First-principles data

According to HSE06 hybrid DFT, the (10-10) surface of intermetallic Ru5Ni [R32, no. 155] (5.3 Å film) has a mean density of states in a window of roughly ±0.2 eV centred on E_F of 0.957 states/eV per atom.
At the r2SCAN meta-GGA level, the (110) surface of Mg5AgIn4 [P4/mmm] (9.2 Å film) shows a surface formation energy of 0.7 J m⁻².
According to DFT (PBEsol), Pb incorporated on the Al sublattice in AlIn3AsSb3 [Amm2, no. 38] (1 in 4) (remark: doubtful: it includes the strain energy of another functional's geometry) has an energy of substitution of 1.1 eV.
At the rVV10 level, a sheet of TaPt2SSe5 [Cm] (1 layer) shows a mean density of states in a window of roughly ±0.2 eV centred on E_F of 0.565 states/eV per atom.
At the HSE06 hybrid DFT level, Zr4Pt4SnGeSi2 [Pm] shows a lattice parameter a of 7.562 Å, a unit-cell parameter b of 4.364 Å, a lattice constant c of 7.566 Å, a density of 9.826 g/cc, a mean NN distance of 2.628 Å and an average distance d_avg from Pt to the 8 nearest atoms of 2.674 Å.
At the DFT (PBEsol) level, Ag incorporated on the Hg sublattice in strontium mercury oxide (SrHgO2) [R-3m, no. 166] (1 in 7) shows a cell spin magnetic moment of 1 Bohr magnetons and a largest local spin magnetic moment μ_spin of 0.256 Bohr magnetons.
According to r2SCAN meta-GGA, a neutral vacant Pt site (next to 8 Pt and 4 Rh) in intermetallic RhPt6Au [P4/mmm, no. 123] (32-atom cell, from the pure elements) has a defect formation enthalpy ΔH_f of 0.9 eV.
According to rVV10, BiSeI [P21/m, no. 11] has a calculated minimum direct band gap of 1.224 eV. Experiment gives BiSeI (Pnma) a smallest direct gap of 1.39 eV (film, room-temperature photoluminescence peak).
According to DFT (PBEsol), Ge substituting for As (next to 3 Hf and 3 Y) in Y5Hf3As8 [R-3m] (1 in 16) has a mean density of states in a window of roughly ±0.4 eV centred on E_F of 0.286 states/eV per atom.
At the r2SCAN meta-GGA level, Zn incorporated on the In sublattice (next to 3 Cu, 6 In and 2 Ni) in intermetallic NiCuIn3 [P3m1, no. 156] (1 in 18) shows an energy of substitution of -0.1 eV.
According to HSE06+SOC, thallium mercury indium chloride (TlHgInCl6) [P312, no. 149] has a calculated largest E_g near the Fermi energy of 3.654 eV and a calculated HOMO-LUMO gap of 3.654 eV.
According to HSEsol, a neutral vacant N site (next to 2 Mo and 4 Ti) in zirconium titanium molybdenum nitride (Zr2Ti4MoN7) [P-1, no. 2] (42-atom cell) has a mean density of states in a window of roughly ±0.4 eV centred on E_F of 0.255 states/eV per atom.
According to HISS, lithium uranium bromide (Li2UBr6) [C2/m, no. 12] (remark: doubtful: the cells may be in different spin or electronic states, so their differences needn't come from the stated change) has a calculated E_gap of 4.2 eV.
According to r2SCAN meta-GGA, silver scandium oxide (AgScO2) [C2/m, no. 12] has a density of 5.532 g/cc, a mean NN distance of 2.086 Å and an average distance d_avg from Sc to the 6 nearest atoms of 2.121 Å.
At the vdW-DF-cx level, intermetallic NiRhAl4 [P4/mmm, no. 123] shows a mean density of states in a window of roughly ±0.4 eV centred on E_F of 0.457 states/eV per atom.
According to vdW-DF2, lanthanum gold zinc arsenide (LaAuZnAs2) [P3m1, no. 156] (remark: doubtful: it includes the strain energy of another functional's geometry) has an enthalpy of formation of -0.5 eV per atom.
According to DFT-LDA, Br incorporated on the O sublattice (4-fold site) in GdFeO3-type TiLaO3 (1 in 24) has a mean density of states in a window of roughly ±0.4 eV centred on E_F of 0.469 states/eV per atom.
At the r2SCAN meta-GGA level, a neutral H interstitial defect in intermetallic Nb5Cr [Cmmm, no. 65] (24-atom cell) shows a displacement d_max of the most displaced host atom of 0.057 Å.
According to r2SCAN meta-GGA, the (11-20) surface of intermetallic Mg4Pd3Au [R-3m, no. 166] (4.5 Å film) has a surface formation energy of 1.1 J m⁻².
At the r2SCAN+D3(BJ) level, a two-dimensional structure of Ga3In3S2Te4 [Cm, no. 8] (1 layer) shows a m_h* (harmonic average over directions) of 0.342 m_e.
According to r2SCAN meta-GGA, the (001) surface of intermetallic SrLaCo [Cmcm, no. 63] (9.8 Å film) has a mean NN distance of 2.778 Å, a vertical distance between the film's topmost and bottommost nuclei of 8.649 Å and a shortest interatomic distance of 2.332 Å.
According to r2SCAN meta-GGA, delta′-NbN has a mean density of states in a window of roughly ±0.4 eV centred on E_F of 0.193 states/eV per atom.
At the r2SCAN meta-GGA level, Ni substituting for Co in Mn2CoIn [F-43m] (1 in 8) (remark: doubtful) shows an energy of substitution of -0.3 eV.
According to r2SCAN+SOC, a neutral vacant Nb site (site 1 of 2) in titanium niobium tungsten carbide (TiNb4WC4) [P-1, no. 2] (30-atom cell, from the pure elements) (remark: doubtful: it includes the strain energy of another functional's geometry) has a defect formation enthalpy ΔH_f of 4.3 eV.
According to DFT (PBEsol), a neutral vacant Sb site (5-fold site) in barium copper tin antimonide (Ba2Cu4SnSb3) [P-4m2, no. 115] (30-atom cell, from the pure elements) (remark: doubtful: this method may have relaxed the cell to another structure than the given one) has a defect formation enthalpy ΔH_f of 3.0 eV.
According to DFT (PBEsol), cesium silver chloride (CsAg2Cl3) [Cmcm, no. 63] has an average electron effective mass of 0.43 m_e.
At the r2SCAN meta-GGA level, Ba2MgSbO6 [Fm-3m] shows a mean density of states in a window of roughly ±0.4 eV centred on E_F of 0.665 states/eV per atom.
According to DFT (PBEsol), intermetallic YCuBi2 [P4/nmm, no. 129] has a frequency of the lowest Γ-point optical mode (negative values denote imaginary frequencies) of 24.29 cm^-1.
According to PBEsol+DMFT, the (110) surface of intermetallic TiFe2Rh [F-43m, no. 216] (4.2 Å film) has a long-time d-shell moment in the paramagnet (maximum over sites) of 2.491 Bohr magnetons and a largest instantaneous d-shell magnetic moment of 2.736 Bohr magnetons.
At the SevenNet-0 (machine-learned potential) level, Ga4Au4Ca2LaSr [C2/m, no. 12] shows a transverse elastic wave velocity in the polycrystal of 1.405 km s⁻¹ and a Debye temperature Θ_D from the average sound velocity of 164.6 K.
According to PBEsol+D3(BJ), Bi incorporated on the Sn sublattice in copper mercury tin telluride (Cu2HgSnTe4) [I-42m, no. 121] (1 in 4) (remark: doubtful: it includes the strain energy of another functional's geometry) has an energy of substitution of 0.9 eV.
According to DFT (PBEsol), a neutral P vacancy in Al3P2Sb [Imm2] (54-atom cell) has a calculated HOMO-LUMO gap of 0.000 eV.